Simulation summary

evGW0 gives Li5Mg2Cd2ZnTe5Br5 (Pmm2) a calculated energy band gap of 3.20 eV.
r2SCAN predicts that HfMnBi (P4/nmm) (no spin) has a calculated density of 12.25 g/cc, an atomisation energy per atom of 3.81 eV/atom and a DOS at the Fermi level of 0.337 per eV per atom.
r2SCAN+rVV10 gives Si3Te4 (R-3m) a total magnetic moment per atom of 0.00 μB per atom.
r2SCAN predicts that Ce3HfO8 (C2/c) has a K0 of 152 GPa.
r2SCAN predicts that PbGeO4 (Pbcn) has a modulus of rigidity of 84 GPa and a Young's modulus of 217 GPa.
r2SCAN+rVV10 predicts that Ti2HfO6 (P321) has a K0 of 226 GPa.
r2SCAN gives ScO (Fm-3m) a cell volume per atom of 10.9 A^3/atom.
HSE06+D3 gives W2Si2SeS7 (Pc) a cell volume per atom of 22.3 A^3/atom.
r2SCAN gives Sn7BeLa14Ca6O42 (R3) a K0 of 110 GPa.
r2SCAN gives Zr2Hf4RbN7 (R-3m) an enthalpy of formation of -1.75 eV/atom.
r2SCAN gives Al3GaLa2 (Fmmm) a calculated density of 4.70 g/cc, a decomposition energy (negative if stable) of 16 meV per atom, an atomisation energy per atom of 4.18 eV/atom and a DOS at the Fermi level of 0.52 per eV per atom.
r2SCAN+rVV10 gives Zn7CdP16(001) (C2) an ionisation energy I at the semilocal level of 4.62 eV and an electron affinity Eea calculated with a semilocal XC functional of 3.11 eV.
the study of adsorption in HSE06+D4 (starting from r2SCAN's structures) gives InPdMo4N2(001) (P2/m) a H adsorption energy (HSE06+D4) of -0.14 eV.
r2SCAN+rVV10 predicts that MoB6O12 (R-3) has an enthalpy of formation of -2.38 eV/atom.
r2SCAN gives In5IrSc3 (P-62m) a calculated energy band gap of 0.00 eV.
When Al2CdS4 (I-4) is measured, the volume is 22.82 Å³/atom (diffraction). HSEsol gives spinel Al2CdS4 a cell volume per atom of 19.0 A^3/atom.